Calculated properties

We ran DFT-r2SCAN on BaRaSe₂ (#59) (superlattice with 2/2 periodicity) and found that its ρ is 5.632 g/cm³, its mean NN distance is 3.341 angstrom, its a-axis length is 4.767 angstrom, its cell length b is 6.754 angstrom, its c lattice constant is 9.548 angstrom and its mean bond length at the Ra site for 6-fold coordination is 3.402 angstrom.
When MgZr₃C (#221) is calculated with DFT-r2SCAN, the ρ is 5.300 g/cm³, the mean NN distance is 2.489 angstrom, the a-axis length is 4.597 angstrom and the average of the 2 shortest interatomic distances from the Zr site is 2.298 angstrom.
When BaO (P42/mnm) is calculated with DFT-r2SCAN, the ρ is 4.720 g/cm³, the mean NN distance is 2.572 angstrom, the a-axis length is 6.949 angstrom, the c lattice constant is 4.469 angstrom and the average of the 4 shortest interatomic distances from the Ba site is 2.573 angstrom. Experiment gives BaO (cubic, Fm-3m) a density of 5.992 g/cm³ (single crystal, 298 K).
When MnFePtGa (#216) is calculated with DFT-PBEsol, the ρ is 12.19 g/cm³, the mean NN distance is 2.552 angstrom, the a-axis length is 5.893 angstrom and the average of the 8 shortest interatomic distances from the Pt site is 2.552 angstrom.
We ran DFT-r2SCAN on ZnZrO₃ (#62) and found that its ρ is 5.931 g/cm³, its mean NN distance is 2.019 angstrom, its a-axis length is 5.407 angstrom, its cell length b is 7.930 angstrom, its c lattice constant is 5.344 angstrom and its average of the 8 shortest interatomic distances from the Zn site is 2.435 angstrom.
We ran DFT-r2SCAN on InVO₄-III and found that its ρ is 4.673 g/cm³, its mean NN distance is 1.781 angstrom, its a-axis length is 5.756 angstrom, its cell length b is 8.518 angstrom, its c lattice constant is 6.661 angstrom and its average of the 6 shortest interatomic distances from the In site is 2.169 angstrom. Experiment gives it a = 5.733, b = 8.501, c = 6.559 Å (powder XRD, on the paper's own axes). Experiment gives InVO4 (phase not stated) a density of 4.61 g/cm³ (crystalline phase).
We ran DFT-r2SCAN on Co₂Al₃ (#164) and found that its ρ is 4.945 g/cm³, its mean NN distance is 2.402 angstrom, its a-axis length is 3.992 angstrom, its c lattice constant is 4.837 angstrom and its mean first-shell distance ⟨R⟩ for the Al site is 2.596 angstrom.
We ran DFT-r2SCAN on CdPb₃S₃Se (#160) and found that its ρ is 5.727 g/cm³, its mean NN distance is 2.716 angstrom, its a-axis length is 4.182 angstrom, its c lattice constant is 52.21 angstrom and its average of the 4 shortest interatomic distances from the Pb site is 2.913 angstrom.